Computed values

formula, space group, case, method, volume [Å³/atom], measured
D023 ZrAl3, I4/mmm, at p = 4 GPa, EAM (force field), 17.5, ZrAl3 (I4/mmm) at ambient pressure: volume 17.34 Å³/atom (diffraction)
LaOBiS2, P4/nmm, -, PBE+D3(BJ), 22.5, -
MgCo6As3P, P-6m2, -, DFT-PBE, 12.5, -
Re2 Se1 Ta2 Te7, P3m1, -, rVV10, 26.8, -
Li3 Sb1, P4/mmm, -, PET-OMat-S (machine-learned potential), 18.3, Li3 Sb1 (Fm-3m): volume 17.75 Å³/atom (diffraction)
As1 Cr4 Li1 O8, I-4m2, under biaxial strain of -0.5% in the (001) plane, PET-OMat-S (machine-learned potential), 11.2, -
zinc-blende CdTe, F-43m, -, DFT-r2SCAN, 35.2, volume 34.01 Å³/atom (diffraction)
Si1 W1, Cmmm, -, DFT (LDA), 14.0, -